Computed values

Compound  Space group  System  Theory  Remark  Result  experimental value
HgZnTe2  P3m1  biaxial ε∥ = -1.5%, (11-20) plane  Stillinger-Weber (force field)  without LO-TO splitting  highest phonon wavenumber at q = 0 (without LO–TO splitting) 274 cm⁻¹  -
MgMoRh2  P4/mmm  -  LAK  doubtful  average Fermi velocity 5.173 10⁵ m/s  -
tetragonal MoB  -  biaxial ε∥ = +0.8%, (100) plane  r2SCAN+rVV10+SOC  -  DOS near EF (about ±0.2 eV) 0.322 states/eV per atom; E(ε) − E(0) 2.637 meV per atom; average in-plane stress (σxx + σyy)/2 (tensile > 0) 5.070 GPa  -
GaIrTiMg  F-43m  -  PBEsol  -  E_f -0.57 eV/atom  -
PtSn3S6Se2  P3m1  -  rVV10  -  E_f -0.43 eV/atom  -
M-type LuTaO4  C2/c  -1.5% uniaxial strain along [001], other dimensions held  r2SCAN  -  low-frequency dielectric constant 18.5  unstrained LuTaO4 (M'-type fergusonite, P2/a, P2/c): static permittivity = 16.2 (ceramic, 300 K, infrared reflectivity fit)
Pt3SSe3Te2  P3m1  -  BEEF-vdW  -  mean atomic volume 24.1 Å³/atom  -
In3BN2P2  P-4m2  -  OFR2  -  E_f -0.06 eV/atom  -
In2NAs  P3m1  -  r2SCAN  -  DOS near EF (about ±0.2 eV) 0.158 states/eV per atom; average Fermi velocity 3.722 10⁵ m/s; intraband plasma frequency ωp (isotropic average) 2.067 eV; ωp (basal plane) 2.266 eV; direction-averaged resistivity scaling figure of merit (ρ0λ) 54.84 10⁻¹⁶ Ω m²; (ρλ)_ab 44.06 10⁻¹⁶ Ω m²  -
GaB2NAs2  P3m1  at p = 3 GPa  PBE0  -  calculated minimum vertical band gap 1.645 eV  -
Pd3PtW2  Pmm2  lattice fixed to that of Nb2PtPd3  optB88-vdW  -  DOS near EF (about ±0.2 eV) 0.615 states/eV per atom  -
CrAl  Pm-3m  -  HSEsol  not the ground state  DOS near EF (about ±0.2 eV) 0.219 states/eV per atom; degree of spin polarisation around EF -64.04 %; largest on-site spin moment 2.949 Bohr magnetons  -
ZrMoZn4  F-43m  -  PET-OMat-S (machine-learned potential)  -  mean atomic volume 15.3 Å³/atom  -
2H-SnS2  -  -  optPBE-vdW  -  mean atomic volume 24.2 Å³/atom  -
CaCd2Zn2Se5  R3m  -  LDA  -  E_f -0.78 eV/atom  -
CoTi3  Immm  -  r2SCAN  -  cell length a 3.068 Å; length of lattice vector b 4.367 Å; lattice constant c 8.822 Å; ρ_calc 5.690 g/cm3; ⟨dNN⟩ 2.559 Å; minimum first-shell coordination distance d_min of Ti 2.522 Å  -
W2C  P-31m  -  r2SCAN  -  electron-phonon resistivity at 300 K 47.3 μΩ cm  W2C (hexagonal): resistivity = 81 μΩ cm
BiCu2LiS4  I-42m  biaxial ε∥ = -0.75%, (001) plane  PET-MAD-S 1.6 (machine-learned potential)  -  mean atomic volume 20.9 Å³/atom  -
Al3Sc5N8  Pmmm  -  OFR2  -  E_f -1.75 eV/atom  -
AgLaCa2F8  I4/mmm  -  PBEsol  -  C33 151.1 GPa; C44 27.24 GPa; ν (Hill average) 0.335; longitudinal wave speed cL in a polycrystal 5.127 km/s; transverse acoustic velocity vT in polycrystalline form 2.557 km/s; θD from elastic constants 350.9 K  -
Sc2SrSe4  Fd-3m  -  PET-OMAD-S (machine-learned potential)  without LO-TO splitting  highest phonon wavenumber at q = 0 (without LO–TO splitting) 260 cm⁻¹  -
Al3InSb4  P-43m  -  r2SCAN+D3(BJ)  -  mean atomic volume 30.4 Å³/atom  -
ZnNi3C  Pm-3m  biaxial ε∥ = +1.6%, (001) plane  PBEsol  -  wavenumber of the lowest-lying optical phonon at the Brillouin zone centre (negative if imaginary) 137.4 cm⁻¹  -
AgNaTe  F-43m  -  PBEsol  -  me* 0.06 m_e  -
AlB2N3  Imm2  at p = 8 GPa  rSCAN  -  calculated band gap Eg 3.67 eV  -
BiZn2S  R-3m  -  SevenNet-l3i5 (machine-learned potential)  -  Hill shear modulus 9.65 GPa; VRH Young's modulus 27.32 GPa; C11 72.10 GPa; C12 50.55 GPa; C13 41.06 GPa; C33 80.00 GPa  -
PbNiPtCd  F-43m  -  PBEsol  without LO-TO splitting  highest phonon wavenumber at q = 0 (without LO–TO splitting) 137 cm⁻¹  -
Ni2Pt3  C2/m  -  PBEsol  -  DOS near EF (about ±0.2 eV) 1.580 states/eV per atom; degree of spin polarisation around EF -35.49 %; largest on-site spin moment 0.678 Bohr magnetons  -
AuAgO2  Cmcm  -  PBEsol  doubtful: it relaxed to a cell whose proportions differ from the given one's by over 8%  E_f 0.01 eV/atom  -
delafossite AlCuO2  R-3m  -  optB88-vdW  -  calculated band gap Eg 2.05 eV  -
Zr3SSeTe4  P3m1  +2% biaxial strain in the (0001) plane  r2SCAN+rVV10  -  wavenumber of the lowest-lying optical phonon at the Brillouin zone centre (negative if imaginary) 18.75 cm⁻¹  -
Sr2Si3GeO10  P-1  on the lattice of Ca2Si3GeO10  HSE06  -  calculated minimum vertical band gap 6.653 eV  -